Simulation summary

Task: estimate the MACE-MPA-0 (machine-learned potential) result for CInNbTa in P-3m1 (remark: without LO-TO splitting).
Answer: highest phonon wavenumber at q = 0 (without LO–TO splitting) 550 1/cm

Q: What does WC give for HfAu2 in I4/mmm (remark: without LO-TO splitting)?
A: The highest phonon wavenumber at q = 0 (without LO–TO splitting) is 153 1/cm.

Q: What does r2SCAN give for CsNaPdSi2 in P-6m2 (remark: without LO-TO splitting)?
A: The highest phonon wavenumber at q = 0 (without LO–TO splitting) is 675 1/cm.

Q: What does PET-OMat-S (machine-learned potential) give for V7Mo2 in C2/m (remark: without LO-TO splitting)?
A: The highest phonon wavenumber at q = 0 (without LO–TO splitting) is 258 1/cm.

Q: What does EAM (force field) give for CoNi5Pt6 in Cmmm (remark: without LO-TO splitting)?
A: The highest phonon wavenumber at q = 0 (without LO–TO splitting) is 245 1/cm.

Task: estimate the r2SCAN result for MgO3Si orthopyroxene (shear strain of +3% between the [010] and [001] directions) (remark: without LO-TO splitting).
Answer: highest phonon wavenumber at q = 0 (without LO–TO splitting) 1152 1/cm
When unstrained MgO3Si (Pbca) is measured, the highest zone-centre phonon is 1152 cm⁻¹ (60 K, polarised infrared reflectance).

Q: What does r2SCAN give for KNaRbSb in P63mc (remark: without LO-TO splitting)?
A: The highest phonon wavenumber at q = 0 (without LO–TO splitting) is 146 1/cm.

Task: estimate the PET-OMat-S (machine-learned potential) result for InTa7 in Cmmm (remark: without LO-TO splitting).
Answer: highest phonon wavenumber at q = 0 (without LO–TO splitting) 177 1/cm

Task: estimate the PBEsol result for CoAuSn6 in R-3 (remark: without LO-TO splitting).
Answer: highest phonon wavenumber at q = 0 (without LO–TO splitting) 252 1/cm

Task: estimate the SevenNet-l3i5 (machine-learned potential) result for C2NbSi in P3m1 (remark: without LO-TO splitting).
Answer: highest phonon wavenumber at q = 0 (without LO–TO splitting) 792 1/cm

Task: estimate the PBEsol result for AlIr4Nb in F-43m (remark: without LO-TO splitting).
Answer: highest phonon wavenumber at q = 0 (without LO–TO splitting) 297 1/cm

Q: What does LDA give for Au2Li in Fd-3m (remark: without LO-TO splitting)?
A: The highest phonon wavenumber at q = 0 (without LO–TO splitting) is 268 1/cm.